{"formula": "PtPd4Mo", "sg": "P2/m", "xc": "r2SCAN", "average atomic basin volume of molybdenum from Bader analysis [Å^3]": 13.2, "average atomic basin volume of palladium from Bader analysis [Å^3]": 15.0, "average atomic basin volume of platinum from Bader analysis [Å^3]": 16.8}
{"formula": "ZnPt6Mg5", "sg": "Cmmm", "xc": "r2SCAN", "interband part of Im ε(ω) at a photon energy of 0.5 eV": 17, "interband part of Im ε(ω) at a photon energy of 0.75 eV": 11, "interband part of Im ε(ω) at a photon energy of 1 eV": 15, "interband part of Im ε(ω) at a photon energy of 1.25 eV": 20, "interband part of Im ε(ω) at a photon energy of 1.5 eV": 21, "interband part of Im ε(ω) at a photon energy of 2 eV": 16}
{"formula": "Sc2Ba3Ge4O14", "sg": "C2", "xc": "r2SCAN", "modulus of rigidity [GPa]": 44.7, "E-modulus [GPa]": 116, "Poisson ratio (ν)": 0.30, "crystallographic density Dx [g/cm³]": 4.94, "hydrostatic bulk modulus [GPa]": 94.7, "universal elastic anisotropy index": 0.10}
{"formula": "AgTeO4", "sg": "P-1", "xc": "r2SCAN", "per-atom electron population of the occupied O(2p) states": 5.0, "occupied O 2p band center relative to the valence band maximum [eV]": -3.22}
{"formula": "eta-carbide-type Ni2Ti4O", "xc": "r2SCAN", "reflectance dip wavelength [nm]": 580, "reflectivity at the dip wavelength [%]": 48}
{"formula": "Ba2CoO4", "sg": "P21/c", "xc": "r²SCAN+U", "maximum integrated spin magnetization within an atomic sphere [Bohr magnetons]": 2.94, "energy of the lowest competing magnetic order relative to the lowest altermagnetic order [meV per magnetic atom]": -4.8, "measured": "ordered moment 2.69 μB (for Co, at 5 K, by neutron diffraction, on a single crystal)"}
{"formula": "Pt6Pd6Ca", "sg": "Immm", "xc": "r2SCAN", "Fermi-level density of states [per eV per atom]": 1.08}
{"formula": "MoFeCo6", "sg": "P4/mmm", "xc": "r2SCAN", "average atomic basin volume of molybdenum from Bader analysis [Å^3]": 12.9, "average atomic basin volume of iron from Bader analysis [Å^3]": 10.3, "average atomic basin volume of cobalt from Bader analysis [Å^3]": 11.1}
{"formula": "ZnBa2Sb2", "sg": "Ibam", "xc": "r²SCAN+rVV10", "E_hull [meV/atom]": 0.0, "cohesive energy [eV/atom]": 3.42, "crystallographic density Dx [g/cm³]": 5.46, "formation energy E_f calculated with spin–orbit coupling (SOC) [eV/atom]": -1.076}
{"formula": "Pt2RhSb", "sg": "P4/mmm", "xc": "r2SCAN", "Re(ε) at 633 nm": 9.6, "imaginary part of the dielectric function at 633 nm": 42}
{"formula": "Pt2La5Ge5", "sg": "C2/m", "xc": "r2SCAN", "average atomic basin volume of lanthanum from Bader analysis [Å^3]": 23.1, "average atomic basin volume of platinum from Bader analysis [Å^3]": 25.6, "average atomic basin volume of germanium from Bader analysis [Å^3]": 27.7}
{"formula": "Mo4Sc", "sg": "I4/m", "xc": "r2SCAN", "mean Bader charge on scandium atoms [e]": 1.36, "mean Bader charge on molybdenum atoms [e]": -0.34}